According to r2SCAN, dhcp Al (ε_biax = +2% in the (0001) plane) has an electronic DOS in a window of about ±0.2 eV centered on the Fermi energy of 0.378 states/eV per atom, a mean Fermi speed of 13.60 10⁵ m/s, an elastic strain energy of 6.508 meV per atom and a mean in-plane normal stress in the tension-positive convention of 2.871 GPa. According to LDA, ordered PtS0.75Se1.25 in P3m1, no. 156 ([0001]–[1-100] shear strain: +3%) has an electronic DOS in a window of about ±0.4 eV centered on the Fermi energy of 0.234 states/eV per atom. At the PBE level, La2FeScO6 in R-3, no. 148 (uniaxial strain ∥ [0001]: -1.5%) (remark: doubtful: the run may have ended in a false, metastable or unconverged electronic or spin state) shows a calculated electronic band gap of 0.00 eV. According to PBE+D3(BJ), ZrSSe in P63mc, no. 186 has a volume per atom of 22.9 Å3/atom. Measurements on MgTiO3 (R-3) find a volume of 10.25 Å³/atom (diffraction). According to LDA, MgTiO3 in I4/mcm, no. 140 has a volume per atom of 10.1 Å3/atom. According to PBEsol, TiTaRu2Si4 in P2/m, no. 10 (remark: doubtful: it includes the strain energy of another functional's geometry) has an enthalpy of formation of -0.57 eV atom⁻¹. In experiments on unstrained SiO2 (C2221), the volume is 15.08 Å³/atom (diffraction). At the LDA level, orthorhombic tridymite (SiO2) in C2221 (-2.4% uniaxial strain along [100]) shows a volume per atom of 12.9 Å3/atom. According to BLYP, InCuH2O2 in P-4m2, no. 115 (external pressure of 4 GPa) (remark: doubtful) has an electronic DOS in a window of about ±0.2 eV centered on the Fermi energy of 0.115 states/eV per atom. At the PBE+D3(BJ) level, CrF2 in P21/c, no. 14 ((100)-plane biaxial strain: +2.4%, cell clamped out of plane) (remark: without LO-TO splitting) shows a top zone-centre optical mode of 464 cm⁻¹. At the PBEsol level, wurtzite GaSb in P63mc, no. 186 (uniaxial strain ∥ [11-20]: -2.4%) shows an elastic strain energy of 4.575 meV per atom and an applied uniaxial stress (σ > 0 for tension) of -2.130 GPa. According to PET-MAD-S 1.6 (machine-learned potential), ordered Sc0.5Ga0.5N in R-3m, no. 166 ((0001)-plane biaxial strain: +1%, cell clamped out of plane) has an elastic strain energy of 3.726 meV per atom and a mean in-plane normal stress in the tension-positive convention of 5.650 GPa. Experiment gives InSb (P63mc) a = 4.571, c = 7.522 Å (nanostructure, X-ray diffraction). Experiment gives InSb (zincblende, F-43m) a density of 5.8 g/cm³ (300 K). According to PBE, wurtzite InSb in P63mc has a volumetric mass density of 5.382 g/cm^3, a mean distance to the closest neighbouring atom of 2.870 angstrom, a cell parameter a of 4.678 angstrom, a lattice constant c of 7.702 angstrom and a mean distance d_avg of the 4 nearest atoms from the Sb site of 2.873 angstrom. At the PET-MAD-S 1.6 (machine-learned potential) level, B2 RuAl (ε_biax = +1% in the (111) plane) (remark: without LO-TO splitting) shows a top zone-centre optical mode of 327 cm⁻¹. Experimentally, Ir (Fm-3m) has a bulk modulus of 355 GPa. At the MACE-MPA-0 (machine-learned potential) level, Ir shows an incompressibility of 447 GPa. At the PBE+SOC level, PtAgCuAl in Pmmm (-1% biaxial strain in the (001) plane) shows a calculated electronic band gap of 0.00 eV. At the GW (G0W0@PBE) level, cubic CsSnBr3 ((111)-plane biaxial strain: +2.4%, cell clamped out of plane) shows a calculated direct band gap of 1.049 eV. According to r2SCAN+D4, LiCH3S3 in Pna21, no. 33 has a calculated direct band gap of 2.801 eV. At the MS2 level, Zn5HgSe2Te4 in P3m1, no. 156 (using the Cd5HgSe2Te4 cell parameters) shows a calculated electronic band gap of 0.00 eV. According to PBEsol, Au3InSb in P2/m, no. 10 (uniaxial strain ∥ [001]: +3%) has an electronic DOS in a window of about ±0.2 eV centered on the Fermi energy of 0.355 states/eV per atom and an applied uniaxial stress (σ > 0 for tension) of 0.512 GPa. At the PBE level, RbNdFe4As4 in P4/mmm, no. 123 shows a volume per atom of 19.5 Å3/atom. According to PBEsol, NbSe2 in I41/a, no. 88 has an electronic DOS in a window of about ±0.4 eV centered on the Fermi energy of 0.478 states/eV per atom. At the GFN1-xTB (tight binding) level, Si7C in P-43m, no. 215 shows a ν_VRH of 0.288, an empirical Vickers hardness estimate of 7.889 GPa, an aggregate compressional wave velocity V_P of 8.751 km/s, a transverse elastic wave velocity in the polycrystal of 4.774 km/s and a θ_D from elastic constants of 595.2 K. According to PBE+D3, ordered Ga0.5Al0.5N in P3m1, no. 156 has a volume per atom of 11.1 Å3/atom. At the TASK level, GaB2N2P in P3m1, no. 156 shows an average electron effective mass of 0.39 mₑ.